C12H6Se6 (C2/c): theory against experiment

Volume
- calculated, BEEF-vdW: 17.42 Å³/atom
- calculated, r2SCAN+D3(BJ)-ATM+SOC: 15.32 Å³/atom
- calculated, r2SCAN+D4: 15.27 Å³/atom
- calculated, DFT (LDA): 14.04 Å³/atom
- calculated, rVV10: 15.3 Å³/atom
- calculated, r2SCAN+D3(BJ): 15.13 Å³/atom
- calculated, HSE06+D3(BJ): 14.69 Å³/atom
- lab: 16.01 Å³/atom (295 K, diffraction)